Task: estimate the PBEsol result for hexagonal AlGaHf<sub>4</sub>C<sub>2</sub> (P-6m2).
Answer: mean atomic volume 16.1 Å^3/atom

Task: estimate the r2SCAN0 result for trigonal TiHf<sub>5</sub>Sr<sub>24</sub>O<sub>36</sub> (P-3).
Answer: mean atomic volume 15.3 Å^3/atom

Task: estimate the r2SCAN+rVV10 result for Ca3ZnO (Pm-3m).
Answer: mean atomic volume 21.9 Å^3/atom

Q: What does PBEsol give for BaMg4Si3 (P4/mmm)?
A: The mean atomic volume is 22.4 Å^3/atom.
Experiment gives BaMg4Si3 (P4/mmm) a volume of 22.90 Å³/atom (293 K, diffraction).

Q: What does r2SCAN give for tetragonal LuAgRb<sub>2</sub>F<sub>6</sub> (I4/m)?
A: The mean atomic volume is 18.1 Å^3/atom.

Q: What does r2SCAN give for cubic Co<sub>4</sub>La<sub>3</sub>Si<sub>4</sub> (I-43m)?
A: The mean atomic volume is 17.8 Å^3/atom.

Q: What does r2SCAN give for cubic Ti<sub>3</sub>MgC (Pm-3m) (no spin)?
A: The mean atomic volume is 15.3 Å^3/atom.

Task: estimate the PBEsol result for hexagonal InV<sub>2</sub>N (P6<sub>3</sub>/mmc).
Answer: mean atomic volume 12.8 Å^3/atom

Q: What does r2SCANh give for HfMoSb4 (Cm)?
A: The mean atomic volume is 22.9 Å^3/atom.

Task: estimate the HSE06 result for monoclinic W<sub>8</sub>InCu<sub>4</sub>Y<sub>3</sub>O<sub>32</sub> (C2) (no spin).
Answer: mean atomic volume 12.3 Å^3/atom

Q: What does r2SCAN+rVV10 give for monoclinic Sc<sub>3</sub>K<sub>2</sub>Te<sub>6</sub> (C2/m)?
A: The mean atomic volume is 33.8 Å^3/atom.

Task: estimate the r2SCAN result for tetragonal CuPt<sub>4</sub>NiFe<sub>2</sub> (P4mm).
Answer: mean atomic volume 13.6 Å^3/atom